crystal; space group; case; experimental value; method; remark; result
Y5SbBi4; I4/m; (110) face, 13.9 Å film; -; PBEsol; -; calculated electronic band gap 0.0 eV
NbVMo3; C2/c; -; -; r²SCAN; -; D(E) averaged from about 0.4 eV below to about 0.4 eV above EF 0.595 states/eV per atom
RbCaVCl6; P312; neutral Rb self-interstitial, 27-atom cell; -; HLE17; -; "cell spin magnetic moment 7.001 Bohr magnetons; maximum site-projected spin moment 2.294 Bohr magnetons"
Bi2Sb2STe5; Cm; freestanding sheet, 1 layer; -; r2SCAN+D3(BJ); -; ionization potential 5.2 eV
Sn3Br2I4; P-3m1; In substituting for Sn (next to 3 Br and 3 I), 1 in 12; -; rVV10; doubtful: the moment doesn't fit the electron count, so bands are partly filled on this k-mesh; "calculated largest energy gap near the Fermi level 0.939 eV; calculated energy gap between occupied and unoccupied states 0.000 eV"
aluminum nitride (AlN); R3m; -; AlN (P63mc): band gap = 6.0 eV (direct); HSE06; -; "calculated largest energy gap near the Fermi level 5.097 eV; calculated energy gap between occupied and unoccupied states 5.097 eV"
YInAl4N6; Cm; -; -; HSE06; -; "calculated largest energy gap near the Fermi level 3.636 eV; calculated energy gap between occupied and unoccupied states 3.636 eV"
V4ZnAlC2; P-6m2; -; -; PET-OMat-S (machine-learned potential); -; "Hill shear modulus 106.5 GPa; Young's modulus E in the Hill approximation 259.8 GPa; single-crystal elastic constant C11 298.3 GPa; single-crystal elastic constant C12 84.62 GPa; single-crystal elastic constant C13 90.05 GPa; single-crystal elastic constant C33 267.0 GPa"
L12 PtCu3; -; Y on the Pt site, 1 in 8; -; r²SCAN; -; energy of substitution 0.9 eV
Co2V2O7; C2/m; (010) surface, 8.5 Å film; -; HSEsol; -; maximum site-projected spin moment 2.672 Bohr magnetons
Y3As2Bi; P-3m1; (10-10) face, 7.2 Å film; -; WC; -; calculated electronic band gap 0.2 eV
Cd5Zn2Se7; R3m; Te on the Se site (site 3 of 7), 1 in 21; -; r2SCAN+rVV10; -; "calculated largest energy gap near the Fermi level 1.065 eV; calculated energy gap between occupied and unoccupied states 1.065 eV"
Sr2GaSiN; P2_1/m; -; -; r²SCAN; doubtful: the gap is so narrow that the bands may be inverted; effective mass of electrons 0.56 m_0
CuAuSn; I4/mmm; (100) surface, 8.2 Å film; -; HSE03; -; calculated electronic band gap 0.0 eV
Au3Cu; -; (0001) film, about 12 Å thick ({0001} on the underlying hexagonal axes), with Zn for the outermost Au; -; vdW-DF-cx; -; workfunction 4.4 eV
La3HfSb5; P6_3/mcm; neutral Sb antisite on the Hf site, 36-atom cell; -; r²SCAN; -; D(E) averaged from about 0.4 eV below to about 0.4 eV above EF 0.310 states/eV per atom
CsFe2SbP; Cmcm; -; -; PBEsol; -; volume per atom 22 Å3/atom
W4Se2STe5; Cm; -; -; rev-vdW-DF2; -; calculated electronic band gap 0.7 eV
Sr2RuRhSi2; P-4m2; neutral Rh-on-Si antisite, 24-atom cell, from the pure elements; -; PET-MAD-S 1.6 (machine-learned potential); -; E_f 2.5 eV
YTiAu6; Pmm2; neutral Y vacancy defect, 32-atom cell, from the pure elements; -; MACE-MPA-0 (machine-learned potential); -; E_f 3.6 eV
Nb9Pd26Au; I4/mmm; -; -; PBEsol; -; D(E) averaged from about 0.4 eV below to about 0.4 eV above EF 0.503 states/eV per atom
Ba2NiP; R3m; -; -; HSE06; doubtful: it includes the strain energy of another functional's geometry; E_form -0.7 eV per atom
Sr3In2P4; Pnnm; (001) face, 6.4 Å film; -; HSE06; -; "mean nearest-neighbour distance 2.702 angstrom; film thickness t from the outermost nuclear positions 4.492 angstrom; minimum interatomic distance 2.500 angstrom"
B5N4P; I-4; -; -; mBEEF; doubtful; effective mass of electrons 0.36 m_0
lithium orthotantalate (Li3TaO4); C2/m; -; Li3TaO4 (alloy, Fm-3m): band gap = 4.65 eV; HSE06; -; "calculated largest energy gap near the Fermi level 4.206 eV; calculated energy gap between occupied and unoccupied states 4.206 eV"
Cd6SSe2Te3; P-4m2; neutral Cd vacancy defect (site 1 of 3), 24-atom cell, from the pure elements; -; PET-OMat-S (machine-learned potential); doubtful: the cell, or its vacuum, may be too small for this result; E_f 2.2 eV
lanthanum(III) tungstate (La2W3O12); C2/c; Sc on the La site, 1 in 4; -; HSE06; -; "a 7.814 angstrom; lattice parameter b 11.92 angstrom; lattice constant c 11.41 angstrom; average nearest-neighbor distance at the 8-coordinate dopant site 2.345 angstrom; volume change per atom -4.120 %"
Hf6MnSn2; P-62m; neutral Hf vacancy defect (13-fold site), 27-atom cell, from the pure elements; -; PBEsol; -; E_f 2.3 eV
NaSbS2; C2/m; -; -; LAK; -; effective mass of electrons 0.30 m_0
YRh4Ga6; P-6m2; -; -; r²SCAN; -; D(E) averaged from about 0.4 eV below to about 0.4 eV above EF 0.376 states/eV per atom
tetragonal SRO; I4/mcm; Al on the Ru site, 25% Al; -; PBEsol; -; "D(E) averaged from about 0.4 eV below to about 0.4 eV above EF 0.441 states/eV per atom; electron spin polarization in an energy window around EF -3.66 %; cell spin magnetic moment 4.878 Bohr magnetons; maximum site-projected spin moment 1.397 Bohr magnetons"
MgHfCuZn; F-43m; (110) face, 6.7 Å film; -; r²SCAN; -; "mean nearest-neighbour distance 2.691 angstrom; film thickness t from the outermost nuclear positions 4.810 angstrom; minimum interatomic distance 2.586 angstrom"